Calculated properties

We ran PBEsol+D3 on SnInO3 (space group P-31m, trigonal) and found that its calculated band gap is 0.84 eV. When Xe (space group Im-3m) (at 4 GPa) is calculated with r2SCAN+rVV10, the calculated band gap is 6.71 eV. Experiment gives Xe (solid) at ambient pressure a band gap of 9.28 eV (Wannier exciton series limit, exciton absorption spectra). We ran DFT-LDA on TiMg2O4 (space group I4/mmm, tetragonal) and found that its calculated band gap is 1.56 eV. When ScSmSi (space group I4/mmm, tetragonal) is calculated with r²SCAN, the calculated band gap is 0.00 eV. When Al3Ga5N4As4 (space group R3m, rhombohedral) is calculated with MS-B86bl, the calculated band gap is 0.00 eV. When Al3GaInY2Sb7 (space group Cm, monoclinic) is calculated with LAK, the calculated band gap is 0.15 eV. We ran HSE on Al4Co3Pt (space group P4/mmm, tetragonal) and found that its calculated band gap is 0.00 eV. When PbFCl-type YSF is calculated with B3PW91, the calculated band gap is 2.67 eV. We ran HSE on Mg3BeS2Se2 (space group R3m, rhombohedral) and found that its calculated band gap is 3.78 eV. We ran DFT-LDA on C4H16Cl6N2Pt (space group Immm, orthorhombic) and found that its calculated band gap is 2.04 eV. When Sn2HfS3Se3 (space group R3, rhombohedral) is calculated with r²SCAN, the calculated band gap is 0.71 eV. When In4CuPd3La2 (space group P-4m2, tetragonal) is calculated with GGA-PBEsol, the calculated band gap is 0.00 eV. We ran WC on Ta5Sb (space group P-62m, hexagonal) and found that its calculated band gap is 0.00 eV. We ran GGA-PBEsol on half-Heusler NiDySb and found that its calculated band gap is 0.00 eV. When it is measured, the band gap is 0.13 eV (quoted experiment). When GaPtV (space group Cmcm, orthorhombic) (-3% uniaxial strain parallel to [010]) is calculated with HSE, the calculated band gap is 0.00 eV. When CdMg3KP3 (space group Pmm2, orthorhombic) is calculated with r²SCAN, the calculated band gap is 1.47 eV. We ran HSE on MnAl6 (space group Cmcm) (-2.4% uniaxial strain along [010]) and found that its calculated band gap is 0.00 eV. As measured, unstrained MnAl6 (Cmcm) has a band gap of 0 eV (metallic, no gap). When Sn2ZnCdCs4 (space group C2/m, monoclinic) (in the Rb4CdZnSn2 lattice) is calculated with HSE, the calculated band gap is 0.51 eV. When Mo2Co4ZrTa (space group P-4m2, tetragonal) is calculated with GGA-PBEsol, the calculated band gap is 0.00 eV. We ran DFT-LDA on AlGa2N3 (space group Cmc21) (-4.5% uniaxial strain along [001], other dimensions held) and found that its calculated band gap is 2.98 eV. Measurements on AlGa2N3 (alloy, P63mc) find a band gap of 4.09 eV (film, photoluminescence peak). When WNb (space group Amm2, orthorhombic) (-1.6% uniaxial strain parallel to [001]) is calculated with optB88-vdW, the calculated band gap is 0.00 eV. We ran HISS+SOC on NiZrSi (space group P-62m, hexagonal) and found that its calculated band gap is 0.00 eV. We ran r²SCAN on CoCuYGe2 (space group I-4m2, tetragonal) and found that its calculated band gap is 0.00 eV. We ran MS-B86bl on MgAu5Ag2 (space group I4/mmm) (-1.5% biaxial strain in the (100) plane) and found that its calculated band gap is 0.00 eV. When Tl2SeCl4Br2 (space group I4/mmm, tetragonal) (ε_biax = -3% in the (001) plane) is calculated with DSH, the calculated band gap is 3.51 eV. We ran PBEsol+DMFT on GaCu2CoSc4 (space group R-3m, rhombohedral) (ε_biax = -1.2% in the (10-10) plane) and found that its calculated band gap is 0.00 eV. When Zn5BeS5Se (space group P3m1, trigonal) is calculated with RS-DDH, the calculated band gap is 3.11 eV. When HP1-SiS2 (sheared by +2.4% between the [010] and [100] axes) is calculated with N12-SX, the calculated band gap is 4.35 eV. When V2CaO6 (space group C2/m, monoclinic) (ε_biax = +2.4% in the (001) plane) is calculated with DD-r2SCANH, the calculated band gap is 5.49 eV. We ran HSE12s on Cr2Se2ClI (space group Pmm2, orthorhombic) and found that its calculated band gap is 1.09 eV. When CoCa3C4 (space group C2/m, monoclinic) is calculated with HSEsol, the calculated band gap is 0.00 eV. We ran HSE on PdSc2Si2 (space group C2/m, monoclinic) and found that its calculated band gap is 0.00 eV.